First-principles data

Task: estimate the PBE result for rhombohedral Bi.
Answer: a 4.582 Å, unit-cell edge length c 12.11 Å, mass per unit volume 9.455 g/cm³, average nearest-neighbor distance 3.105 Å and closest atom–atom distance 3.105 Å
In the lab, Bi (R-3m) shows a = 4.537, c = 11.838 Å (As type, hexagonal axes, X-ray diffraction) and a density of 9.8 g/cm³ (native bismuth).

Q: What does PBEsol give for a (110)-oriented surface of osbornite (TiN) (4.5 Å thick film)?
A: The work function φ is 3.33 eV.
Experiment gives TiN (Fm-3m) a work function of 3.74 eV.

Q: What does HSE06@PBE give for the neutral S self-interstitial in hexagonal WSSe (P6̄m2) (simulation box of 36 atoms)?
A: The calculated largest gap near EF is 0.869 eV and the calculated energy gap between occupied and unoccupied states is 0.869 eV.
In experiments on WSSe (P3m1), the optical gap is 1.84 eV (film, 1 layer, photoluminescence band centre).

Q: What does PET-OMAD-S (machine-learned potential) give for monoclinic ordered KSn₁.₂₅Si₁.₇₅P₃ (Pm)?
A: The compression modulus is 20 GPa.

Q: What does EAM (force field) give for monoclinic Fe₂Co₅ (C2/m)?
A: The G_Hill is 49.33 GPa, the Young's modulus (Voigt–Reuss–Hill average) is 134.2 GPa, the νH is 0.361, the vL (polycrystal) is 5.133 km/s, the transverse sound velocity vt of the polycrystalline aggregate is 2.397 km/s and the Debye temperature ΘD from the average sound velocity is 358.8 K.

Q: What does Stillinger-Weber (force field) give for tetragonal ordered CdSe₀.₅S₀.₅ (P4̄m2)?
A: The Debye temperature ΘD from the average sound velocity is 288.9 K.

Task: estimate the r²SCAN result for monoclinic ordered NiGe₀.₅Si₀.₅ (010) (P2₁/m) (5.1 Å thick film).
Answer: work function φ 4.67 eV

Task: estimate the PET-OMat-S (machine-learned potential) result for Fe substituting for Al (next to 4 Al and 10 Li) in Li5Al4 (P-3m1) (1 in 16).
Answer: energy of substitution 0.98 eV

Q: What does rigid-ion Morse (force field) give for karrooite (MgTi₂O₅) (Cmcm)?
A: The atomic volume is 11.7 Å^3/atom.
Experiment gives it a volume of 11.37 Å³/atom (diffraction).

Task: estimate the PET-MAD-S 1.6 (machine-learned potential) result for orthorhombic CGeSi₄ (Imm2).
Answer: atomic volume 16.7 Å^3/atom

Q: What does PBEsol give for monoclinic Al₄GeO₈ (001) (C2/m) (15.1 Å thick film)?
A: The surface energy σ is 1.64 J/m^2.

Q: What does PBE give for tetragonal CeAgCuGe₂ (I4̄m2)?
A: The minimum optical phonon frequency ω_min at the Γ point (imaginary modes negative) is 44.28 cm⁻¹.